Simulation summary

[PBEsol] TiSe2 [Pbca]: computed band gap = 0.00 eV [measured: TiSe2 (1T, normal state (1x1x1), P-3m1): band gap = 0.08 eV (300 K, ARPES)]
[HSE06] CaTiO3 [Imma]: computed band gap = 3.74 eV [measured: CaTiO3 (orthorhombic, Pnma): band gap = 3.6 eV]
[HSE06] Ba4CaTe5 [I4/mmm], +2.4% biaxial strain in the (110) plane: lattice constant a = 4.957 Å, lattice constant c = 35.35 Å, density = 4.695 g/cm³, mean distance to the nearest neighbour = 3.405 Å, shortest distance from Te to its first shell of neighbours = 3.328 Å, longest distance from Te to its first shell of neighbours = 3.681 Å
[r2SCAN-L] RuSi [Pnma]: density of states within about 0.2 eV of the Fermi level = 0.706 states/eV per atom, energy relative to the CsCl type structure = 24.33 meV/atom
[r²SCAN] MnSn2 [I4/mcm]: lattice constant a = 6.794 Å, lattice constant c = 5.599 Å, density = 7.514 g/cm³, mean distance to the nearest neighbour = 2.866 Å [measured: a = 6.659 Å (CuAl2 (C16) type, X-ray diffraction)]
[PBEsol+D3] LaTeF [P4/nmm] (remark: doubtful: it includes the strain energy of another functional's geometry): formation energy = -2.77 eV per atom
[HSE06] InAl2B2N5 [Imm2], +1.5% uniaxial strain along [001]: lattice constant a = 2.893 Å, lattice constant b = 14.31 Å, lattice constant c = 4.432 Å, density = 4.714 g/cm³, mean distance to the nearest neighbour = 1.716 Å, shortest distance from N to its first shell of neighbours = 1.567 Å
[r²SCAN] CsVOBrCl3 [P1], -1% biaxial strain in the (100) plane: energy relative to the unstrained cell = 0.267 meV/atom, mean in-plane stress, positive in tension = -0.149 GPa
[HSE06] InGa2AlAs4 [Pmm2], on the lattice of InGa2AlP4: computed smallest direct gap = 1.889 eV
[HSE06] Mg3BN3 [P63/m], at 3 GPa: computed band gap = 3.35 eV
[r2SCAN+rVV10] Ag5Pt [Cmmm]: formation energy = -0.02 eV per atom
[PBEsol] CaIrSn [P4/nmm], at 3 GPa (remark: without LO-TO splitting): highest zone-center phonon frequency = 220 cm⁻¹
[OFR2] L12 Ni3Fe [Pm-3m], -1% uniaxial strain along [110]: net magnetic moment = 1.23 μB per atom [measured: unstrained Ni3Fe (Cu3Au type, Pm-3m): saturation moment per atom = 1.2 μB (0 K, ordered state)]
[HSE06] CsNbCl6 [R-3]: formation energy = -1.63 eV per atom
[RPA@r2SCAN] Mg2AuAg [Fm-3m]: formation energy = -0.41 eV per atom
[RPA@r2SCAN] VIr3 [Pm-3m]: formation energy = -0.53 eV per atom